First-principles data

GGA-PBEsol gives Ti3BC3 (P4/mmm) an average DOS within approximately ±0.2 eV of the Fermi level of 0.256 states/eV per atom, a GH of 160.4 GPa, a Hill Young's modulus EH of 391.0 GPa, a C11 of 445.6 GPa, a C12 of 150.6 GPa and a C13 of 77.66 GPa.
BEEF-vdW predicts that MoW4Ta2 (No. 166) (uniaxial [0001] strain of -0.8%) has an average DOS within approximately ±0.2 eV of the Fermi level of 0.406 states/eV per atom, a strain energy per atom of 0.958 meV atom⁻¹ and a uniaxial stress (+ tensile, − compressive) of -2.229 GPa.
AM05 gives AgLiAu6 (No. 65) (remark: doubtful: it includes the strain energy of another functional's geometry) a formation energy of -0.17 eV atom⁻¹.
PET-OMat-S (machine-learned potential) gives NiRuCa2Ge2 (No. 115) a GH of 38.79 GPa, a Hill Young's modulus EH of 96.14 GPa, a C11 of 122.7 GPa, a C12 of 44.05 GPa, a C13 of 42.61 GPa and a C33 of 70.26 GPa.
r2SCAN meta-GGA predicts that AlZn3Pd4 (No. 139) has a volume of 14.0 Å³ per atom.
r2SCAN+D3(BJ)-ATM predicts that Bi2ZnMg2CaN6 (No. 1) (remark: doubtful) has a hole effective mass (harmonic mean over directions) of 0.416 m_e.
r2SCAN meta-GGA predicts that VTi3CN3 (No. 99) has a crystallographic density Dx of 5.483 g/cm³, a mean nearest-neighbor separation of 2.071 Å, a unit-cell parameter a of 2.987 Å, a unit cell dimension c of 8.440 Å and an average of the 6 shortest interatomic distances from the V site of 2.106 Å.
PET-OMat-S (machine-learned potential) predicts that SrSiAs2 (No. 122) has a volume of 26.0 Å³ per atom.
HSE06 hybrid DFT gives Zr3SiC (No. 221) a formation energy of -0.52 eV atom⁻¹.
r2SCAN meta-GGA predicts that InRh2Cd (No. 225) has a crystallographic density Dx of 11.04 g/cm³, a mean nearest-neighbor separation of 2.765 Å, a unit-cell parameter a of 6.386 Å and an average of the 8 shortest interatomic distances from the Cd site of 2.765 Å.
GGA-PBEsol gives GaAlSc6Si4 (No. 12) (+1.6% isotropic strain within the (001) plane) a min. optical phonon freq. at Γ (imag. as negative) of 92.18 cm^-1.
HSE06 hybrid DFT gives NbTa2CN2 (No. 6) a bulk modulus B0 of 311 GPa.
WC predicts that PdHfTe4 (No. 164) has an average DOS within approximately ±0.2 eV of the Fermi level of 0.348 states/eV per atom.
BEEF-vdW gives Hf2PTe2 (No. 12) an average DOS within approximately ±0.4 eV of the Fermi level of 0.332 states/eV per atom.
PBEsol+SOC predicts that AuCu3I4 (No. 215) (remark: doubtful: it includes the strain energy of another functional's geometry) has a mixing energy relative to CuI and AuI in the F-43m structure of 6.274 meV atom⁻¹.
r2SCAN meta-GGA gives RhCoNb10 (No. 12) (+1.5% isotropic strain within the (100) plane) (remark: without LO-TO splitting) a highest Γ-point phonon frequency of 246 cm^-1.
DSH predicts that K2NaOCl (No. 127) has a calculated bandgap energy of 4.94 eV.
GGA-PBEsol predicts that GaAlAu4Mg2Ca2 (No. 21) (-4.5% isotropic strain within the (010) plane) has a min. optical phonon freq. at Γ (imag. as negative) of 15.97 cm^-1.
WC gives InAlCdGeSbAs3 (No. 1) (remark: doubtful: it includes the strain energy of another functional's geometry) a mixing energy relative to CdIn2GeSbAs3 and CdAl2GeSbAs3 in the Cm structure of -0.969 meV atom⁻¹.
GGA-PBEsol gives ordered CdS0.6Te0.4 (No. 44) (remark: without LO-TO splitting) a highest Γ-point phonon frequency of 287 cm^-1.
HSE06 hybrid DFT predicts that VNi2PO7 (No. 8) has a calculated bandgap energy of 3.75 eV.
PBE0 gives ordered Sn0.125Si0.875 (No. 121) (P = 4 GPa) a calculated direct gap Eg,dir of 1.729 eV.
WC predicts that Nb2GaC (niobium gallium carbide) (No. 160) has a volume of 14.2 Å³ per atom.
DFT-LDA predicts that LiPbIrH6 (F-43m) (remark: without LO-TO splitting) has a highest Γ-point phonon frequency of 1983 cm^-1.
DFT-LDA gives HfLi2Br6 (No. 162) a hole effective mass (harmonic mean over directions) of 0.703 m_e, a GH of 13.42 GPa, a Hill Young's modulus EH of 33.60 GPa, a C11 of 53.49 GPa and a C12 of 14.73 GPa.
BEEF-vdW predicts that MoAl (Cm) has a formation energy of -0.15 eV atom⁻¹.
r2SCAN meta-GGA predicts that GaCu2LuS4 (No. 82) (remark: without LO-TO splitting) has a highest Γ-point phonon frequency of 341 cm^-1.
In experiments on unstrained Sr2SnO4 (Cmce), the optical gap is 4.6 eV (roughly, at an unstated temperature, by optical absorption). r2SCAN+rVV10 gives Sr2SnO4 (distrontium stannate) (No. 11) (keeping the Sr2GeO4 lattice) a calculated direct gap Eg,dir of 3.380 eV.
HSE06 hybrid DFT gives Ni2Rb3CsO4 (No. 38) a calculated bandgap energy of 3.82 eV.
SevenNet-l3i5 (machine-learned potential) predicts that In2Er2S (No. 166) has a volume of 25.6 Å³ per atom.
r2SCAN meta-GGA gives Pb3Ge7 (R3m) (on the lattice of Sn3Ge7) (remark: without LO-TO splitting) a highest Γ-point phonon frequency of 278 cm^-1.
rVV10 gives Re3S5Te (Cm) a volume of 19.4 Å³ per atom.